Computed values

r2SCAN gives V₂AlGaO₈ (P2, monoclinic) a heat of formation of -2.54 eV per atom.
r2SCAN+rVV10 gives TiSnTe (P4/nmm) (remark: the magnetic order is undecided) a maximum magnetic moment on an individual atom of 0.22 μ_B, a magnetisation μ_0M of 0.03 T, an unsigned degree of spin polarisation at E_F of 18 % and an energy of the lowest non-ferromagnetic order relative to the ferromagnetic state of 2.7 meV per magnetic atom.
r2SCAN predicts that AlB2-type MnB2 (P6/mmm) has a heat of formation of -0.34 eV per atom. Experimentally, it has a formation enthalpy of -94.14 kJ/mol (298 K).
r2SCAN predicts that NbAu₂CuS₄ (P4̄2m, tetragonal) has a volume per atom of 23.9 Å^3/atom.
r2SCAN gives NbAsS (Immm, orthorhombic) a density ρ of 6.27 g/cc, an E_hull (compound itself excluded from the hull) of 142 meV per atom, a cohesive energy of 4.89 eV per atom and a N(E_F) of 0.46 per eV per atom.
r2SCAN+D4 gives N₃Cl (Cmc2₁, orthorhombic) a heat of formation of 0.73 eV per atom.
isotropic Eliashberg theory in PBEsol gives Nb₂N₃ (P4̄m2, tetragonal) a superconducting critical temperature T_c from the isotropic Eliashberg equations of 4.7 K.
r2SCAN predicts that CuNa₂KO₂ (I4mm, tetragonal) has a total magnetic moment per atom of 0.00 μB/atom.
r2SCAN predicts that Cu2HgZrSe4 (I-42m) has an electron effective mass of 0.56 mₑ.
r2SCAN gives Cd₃B₂O₆ (Pnnm, orthorhombic) a total magnetic moment per atom of 0.00 μB/atom.
r2SCAN+rVV10 predicts that PbIF (Pnma, orthorhombic) has a volume per atom of 26.9 Å^3/atom. In the lab, PbIF (P4/nmm) shows a volume of 26.33 Å³/atom (293 K, diffraction).
r2SCAN predicts that WNi₂ZnO₆ (R3, rhombohedral) has a density ρ of 7.45 g/cc, an E_hull (compound itself excluded from the hull) of 62 meV per atom and a cohesive energy of 5.27 eV per atom.
r2SCAN predicts that Ca2ZnH6 (Fm-3m) has a calculated Kane parameter E_p for the transition across the lowest direct bandgap of 0.00 eV and a calculated offset of the absorption edge above E_g of 0.86 eV.
r2SCAN predicts that SbAsO₄ (I4₁, tetragonal) has a calculated band-gap energy of 2.92 eV.
r2SCAN gives CaMg4Tl2Ge (P4/mmm) a heat of formation of -0.26 eV per atom.
HSE06 gives Rh₂Si₃Te₃ (R3̄, rhombohedral) a calculated band-gap energy of 0.93 eV.
isotropic Eliashberg theory in PBEsol, with spin-orbit coupling gives Tc₃Re (Pm3̄m, cubic) an isotropic Eliashberg T_c with SOC of 14.7 K.
r2SCAN with spin-orbit coupling gives chalcopyrite InGaP2 (I-42d) a valley splitting at the valence band maximum (r2SCAN) of 0.000 meV.
HSE06 predicts that TiZrS₄ (P2/m, monoclinic) has a calculated minimum direct band gap of 1.35 eV.
a learned potential, on a structure that the potential relaxed and DFT didn't predicts that PdLiAs (F4̄3m, cubic) has a mean atomic volume of the structure optimised with a machine-learned potential and not with DFT of 16.25 Å^3/atom, an energy of formation ΔE_f from a machine-learned interatomic potential at the geometry optimized with that potential rather than DFT of -0.458 eV per atom and a ΔE_MLIP vs. competing phases (MLIP-relaxed, not DFT-relaxed) of 171 meV per atom.
r2SCAN predicts that Na₅As₂H (P4mm, tetragonal) has a total magnetic moment per atom of 0.00 μB/atom.
r2SCAN, of the electrons alone, at long wavelengths gives cubic perovskite CsCdF3 (Pm-3m) a n of 1.584 and a Δn of 0.000.
PBEsol gives LiAl2Se3Br (Cm) a density ρ of 3.55 g/cc.
r2SCAN predicts that TaGaSr₂O₆ (I4/m, tetragonal) has a density ρ of 7.07 g/cc, an E_hull (compound itself excluded from the hull) of -35 meV per atom and a cohesive energy of 6.19 eV per atom.